First-principles data

Calculations on GePb3 (P-4m2) (at 3 GPa) with PET-OMAD-S (machine-learned potential) yield a V/N of 33.8 Å³ per atom.

With PBE, we obtain for BaCaAu2Si2 (Pmm2) (-3% [001] uniaxial strain) a near-Fermi-level density of states (DOS, window half-width ≈ 0.2 eV) of 0.546 states/eV per atom.

With PBEsol, we obtain for fcc tantalum a V/N of 18.2 Å³ per atom. In experiments on Ta (P-421m), the volume is 18.44 Å³/atom (295 K, diffraction).

With PBE+U, we obtain for Cd2NbVO7 (Ima2) an enthalpy of formation of -2.24 eV/atom.

With PBEsol, we obtain for WRuO4 (Cmmm) (-3% isotropic strain within the (010) plane) a near-Fermi-level density of states (DOS, window half-width ≈ 0.2 eV) of 0.441 states/eV per atom.

Calculations on FeCo2Ni (Pmm2) (on the lattice of FeCo2Pd) with PBEsol yield a net magnetic moment μ of 1.66 μB per atom.

Calculations on NaLiNb2O6 (R3) (ε_biax = +1.6% in the (11-20) plane, all other strains zero) with PBE yield a computed direct band gap of 3.236 eV.

With PBEsol, we obtain for TaWN2 (Pmm2) (-0.5% isotropic strain within the (010) plane) an a of 2.848 Å, a b of 2.897 Å, a cell length c of 4.972 Å, a density ρ of 15.90 g/cm3, a mean NN distance of 2.188 Å and a shortest W nearest-neighbour distance of 2.186 Å.

With PBEsol, we obtain for HfSnSe4 (Cmmm) an enthalpy of formation of -0.66 eV/atom.

Calculations on Sc2CS (P3m1) (-1.5% isotropic strain within the (0001) plane) with PBE yield an a of 3.746 Å, a cell length c of 6.497 Å, a density ρ of 2.818 g/cm3, a mean NN distance of 2.204 Å, a shortest C nearest-neighbour distance of 2.051 Å and a longest C bond length in the first coordination shell of 2.242 Å.

With SevenNet-l3i5 (machine-learned potential), we obtain for CaHfO2S (P4/mmm) (at 3 GPa) a bulk modulus of 125 GPa.

Calculations on Hg2SSe (Amm2) with rev-vdW-DF2 yield a density ρ of 8.933 g/cm3, a mean NN distance of 2.709 Å, an a of 3.843 Å, a b of 3.758 Å, a cell length c of 13.18 Å and a mean first-shell distance at the Hg site of 2.826 Å.

Calculations on HfZrTi2O8 (Cm) (-2% uniaxial strain along [010]) with PET-OMAD-S (machine-learned potential) yield a V/N of 13.0 Å³ per atom.

With r²SCAN, we obtain for In4Ga4P5As3 (Cm) (Cm order with 58% unlike pairs) (remark: doubtful: it includes the strain energy of another functional's geometry) an E_rel (reference: Cm ordering, 50% unlike pairs) of -0.833 meV/atom.

With HSE06, we obtain for Hf2Zr2TiO10 (R-3m) a computed direct band gap of 3.718 eV.

With LAK, we obtain for cubic strontium titanate (Pm-3m) (-0.5% [001] uniaxial strain) a V/N of 12.2 Å³ per atom. Experimentally, unstrained SrTiO3 (Pm-3m) has a volume of 11.91 Å³/atom (diffraction).

Calculations on AuCuSn8 (C222) (+2% uniaxial strain along [100]) with MACE-MPA-0 (machine-learned potential) yield a V/N of 25.6 Å³ per atom.

With PBEsol, we obtain for Co2Ni3Cu3 (P4mm) (+1% isotropic strain within the (110) plane) (remark: doubtful) a near-Fermi-level density of states (DOS, window half-width ≈ 0.2 eV) of 1.065 states/eV per atom, a largest single-site spin moment (m_max) of 1.597 Bohr magnetons and a strain energy E_s of 1.222 meV/atom.

With SevenNet-0 (machine-learned potential), we obtain for hexagonal tungsten trioxide (P6/mmm) a V/N of 15.7 Å³ per atom. Experiment gives WO3 (P6/mmm) a volume of 14.99 Å³/atom (diffraction).

Calculations on WMo5 (C2/m) (+1% isotropic strain within the (100) plane) with r²SCAN yield a longest W bond length in the first coordination shell of 2.761 Å and a lattice strain Δd/d_0 of the (100) planes of -0.862 %.

With PBEsol, we obtain for In3Ga2AlN6 (P3m1) (-0.5% uniaxial strain along [0001]) a strain energy E_s of 0.317 meV/atom and a uniaxial normal stress (compression negative) of -1.432 GPa.

With PBEsol, we obtain for a two-dimensional (2D) nanosheet of WMoS2Se2 (strained -0.8% along both in-plane axes) a valence band maximum below the vacuum level of 5.48 eV.

Calculations on ceria (CeO2) (P42/mnm) with PBE yield a V/N of 16.0 Å³ per atom. When CeO2 (Fm-3m) is measured, the volume is 13.20 Å³/atom (diffraction).

With HSE06@PBE, we obtain for SnSi4C5 (P3m1) (at 6 GPa) a computed band gap E_g of 1.42 eV.